When ytterbium nickel borocarbide in I4/mmm, no. 139 is calculated with r2SCAN meta-GGA, the frequency of the highest optical mode at q = 0 neglecting LO–TO splitting is 1292 cm⁻¹, the lowest optical phonon frequency is 117 cm⁻¹ and the RMS phonon frequency is 478 cm⁻¹.

When Bi$_{4}$Y$_{2}$O$_{9}$ in C222, no. 21 is calculated with HSE06 hybrid DFT, the ΔE$_{f}$ is -1.94 eV/atom.

In experiments on Ca3SiO (Pnma), the band gap is 0.87 eV (powder, diffuse reflectance). When Ca$_{3}$SiO in P6$_{3}$/mmc, no. 194 is calculated with HSE06 hybrid DFT, the computed lowest direct bandgap is 1.30 eV and the volumetric mass density is 2.57 g cm⁻³.

Experiment gives CuI (F-43m) a density of 5.63 g/cm³ (marshite) and a cohesive energy of 2.65 eV per atom. When gamma-copper(I) iodide is calculated with r2SCAN+rVV10, the volumetric mass density is 5.92 g cm⁻³, the formation energy with respect to competing phases is 26 meV per atom and the cohesive energy per atom is 2.96 eV/atom.

Measurements on TlI (Cmcm) find a cohesive energy of 2.1 eV per atom. Measurements on TlI (yellow rhombic, Cmcm) find a density of 7.1 g/cm³. We ran r2SCAN+rVV10 on TlI in Fm-3m and found that its volumetric mass density is 6.55 g cm⁻³ and its cohesive energy per atom is 2.61 eV/atom.

When Nb$_{2}$LaKO$_{7}$ in Cmcm, no. 63 is calculated with a learned potential, on a structure that the potential relaxed and DFT didn't, the volume after relaxation with a machine-learning interatomic potential instead of DFT is 13.34 Å3/atom, the MLFF formation energy E$_{form}$ of the MLFF-optimised structure without DFT re-optimisation is -3.081 eV/atom and the ΔE$_{MLIP}$ vs. competing phases (MLIP-relaxed, not DFT-relaxed) is 55 meV per atom.

We ran r2SCAN meta-GGA on ScPt2Zn in Fm-3m and found that its atomic volume is 15.8 Å3/atom.

When NaCu2P2 in I4/mmm is calculated with r2SCAN meta-GGA, the ΔE$_{f}$ is -0.37 eV/atom.

We ran r2SCAN meta-GGA on Zn$_{2}$Rh in I4/mmm, no. 139 and found that its atomic volume is 13.5 Å3/atom.

When MoCaBa$_{3}$O$_{7}$ in P2/m, no. 10 is calculated with r2SCAN with independent particles and HSE06's gap, at long wavelengths, the zero-frequency birefringence at the independent-particle level is 0.022 and the n(0) (IPA) is 2.10.

We ran r2SCAN meta-GGA on CuLaH$_{3}$ in Pm$\bar{3}$m, no. 221 and found that its magnetic moment per atom is 0.13 μB per atom.

When Tc$_{2}$SrSi$_{2}$ in I4/mmm, no. 139 is calculated with r2SCAN meta-GGA, the magnetic moment per atom is 0.00 μB per atom.

We ran HSE06 hybrid DFT on AlLiSi$_{2}$O$_{6}$ in C2/c, no. 15 and found that its computed lowest direct bandgap is 7.65 eV.

We ran r2SCAN+rVV10 on ZnHgRb$_{2}$P$_{2}$ in Imm2, no. 44 and found that its volumetric mass density is 5.03 g cm⁻³ and its cohesive energy per atom is 2.31 eV/atom.

When L12 yttrium trialuminide is calculated with GGA-PBE, the atomic volume is 19.3 Å3/atom.

We ran r2SCAN meta-GGA on tantalum oxyphosphate in P4$_{1}$, no. 76 (remark: without LO-TO splitting) and found that its ω$_{max}$(Γ) is 1178 cm⁻¹.